We ran r2SCAN meta-GGA on tetragonal LaPt2Al2 (P4/nmm) and found that its calculated density is 9.93 g/cm3, its energy above the convex hull of competing phases is 13 meV per atom, its energy of cohesion is 5.69 eV atom⁻¹ and its DOS(E_F) is 0.75 per eV per atom.

We ran HSE06 hybrid DFT on orthorhombic Rb2Pt3S4 (Fmmm) and found that its formation enthalpy is -0.88 eV atom⁻¹.

We ran r2SCAN+rVV10 on SnTa4Te4 (P4/mcc) and found that its mean atomic volume is 31.0 A^3/atom.

When orthorhombic Na2TiO3 (Cmc2_1) is calculated with DD-r2SCANH, the DD-r²SCANH direct–fundamental gap difference E_g,dir − E_g is 0.27 eV.

When tetragonal RbCu2VO5 (P4mm) is calculated with r2SCAN meta-GGA, the maximum local moment m_max is 0.51 Bohr magnetons, the saturation magnetic polarisation J_s is 0.00 T and the energy by which FM order is favored over the best competing order is -77 meV per magnetic atom.

When monoclinic K2CoFeO4 (Pc) is calculated with r2SCAN+U, the formation enthalpy is -1.60 eV atom⁻¹.

When orthorhombic HfI2Cl (Amm2) is calculated with HSE06 hybrid DFT, the energy above the convex hull of competing phases is 12 meV per atom.

We ran r2SCAN+U on rhombohedral Na2MnCl6 (R3) and found that its calculated direct band gap is 1.43 eV.

When tetragonal La2Ni3Th2O10 (I4/mmm) is calculated with r2SCAN meta-GGA, the calculated direct band gap is 1.21 eV.

When trigonal Li7Ge2O6F3 (P-31m) is calculated with r2SCANh, the mean atomic volume is 8.2 A^3/atom.

When α-PdCl2 (Pnnm) is calculated with r2SCAN+rVV10, the calculated density is 4.37 g/cm3, the energy above the convex hull of competing phases is 36 meV per atom and the energy of cohesion is 3.01 eV atom⁻¹. In the lab, PdCl2 (Pnnm) shows a density of 4 g/cm³ (orthorhombic, 291 K). In the lab, PdCl2 (phase not stated) shows a cohesive energy of 2.83 eV per atom (heats of formation).

We ran r2SCAN meta-GGA on tetragonal ZrCrP (I4/mmm) and found that its mean atomic volume is 15.5 A^3/atom.

When YNbPd2Sn2 (I-42d) is calculated with r2SCAN meta-GGA, the calculated density is 8.05 g/cm3, the energy above the convex hull of competing phases is 15 meV per atom and the energy of cohesion is 4.89 eV atom⁻¹.

When orthorhombic BaAlO(BO3) (P2_12_12_1) is calculated with r2SCAN meta-GGA, the high-frequency dielectric constant ε_∞ (r2SCAN) is 2.72.

When monoclinic YSbF8 (C2/c) is calculated with DFT (PBE), the formation enthalpy is -2.96 eV atom⁻¹.

We ran r2SCAN meta-GGA on Pd3Zn4 (Immm) and found that its formation enthalpy is -0.52 eV atom⁻¹.

When trigonal CrI2 (P-31m) is calculated with r2SCAN+rVV10, the mean atomic volume is 31.0 A^3/atom. When CrI2 (Cmc21) is measured, the volume is 33.43 Å³/atom (diffraction).

We ran HSE06 hybrid DFT on trigonal PdPt2S6 (P-31m) and found that its calculated direct band gap is 0.64 eV.

When rhombohedral Ti3TaC2N2 (R-3m) is calculated with r2SCAN meta-GGA, the calculated density is 7.76 g/cm3, the energy above the convex hull of competing phases is 11 meV per atom, the energy of cohesion is 7.26 eV atom⁻¹ and the DOS(E_F) is 0.35 per eV per atom.

When monoclinic Ba2MnRhO6 (C2/m) is calculated with r2SCAN+U, the calculated density is 6.16 g/cm3 and the energy above the convex hull of competing phases is 33 meV per atom.

We ran r2SCAN meta-GGA on orthorhombic NaTaSe3 (Cmc2_1) and found that its mean atomic volume is 27.5 A^3/atom.

We ran r2SCAN meta-GGA on tetragonal YbHf2Ta3Ge3 (I4/mmm) and found that its calculated density is 12.49 g/cm3, its energy above the convex hull of competing phases is 36 meV per atom, its energy of cohesion is 6.17 eV atom⁻¹ and its DOS(E_F) is 0.77 per eV per atom.

We ran r2SCAN meta-GGA on monoclinic PbBiO(AsO4) (C2/m) and found that its magnetic moment per atom is 0.00 μ_B/atom.

When Fe2Mo3O12 (Pm) is calculated with PBE+U, the magnetic moment per atom is 0.00 μ_B/atom.

When trigonal KInBr3 (P-3) is calculated with r2SCAN+rVV10, the mean atomic volume is 33.4 A^3/atom.

We ran GW (G0W0 from r2SCAN) on cubic Cs2TlAlF6 (Fm-3m) (start: r²SCAN) and found that its calculated bandgap energy is 8.92 eV.

We ran r2SCAN meta-GGA on Cs2Ca3Ge8 (C2/m) and found that its formation enthalpy is -0.41 eV atom⁻¹.

We ran r2SCAN meta-GGA on Mg3Co4Ge4 (Immm) (no spin) and found that its formation enthalpy is -0.06 eV atom⁻¹.

We ran r2SCAN meta-GGA on hexagonal YCo2Ga3 (P6/mmm) and found that its mean atomic volume is 15.5 A^3/atom.

When tetragonal NaMn2AsTe (P4mm) is calculated with r2SCAN meta-GGA, the calculated density is 4.17 g/cm3 and the energy of cohesion is 3.19 eV atom⁻¹.

We ran r2SCAN+U on orthorhombic Cr2VMoO8 (Immm) and found that its mean atomic volume is 10.2 A^3/atom.

When orthorhombic RbBiO3 (Pmmm) is calculated with r2SCAN+rVV10, the calculated direct band gap is 0.53 eV.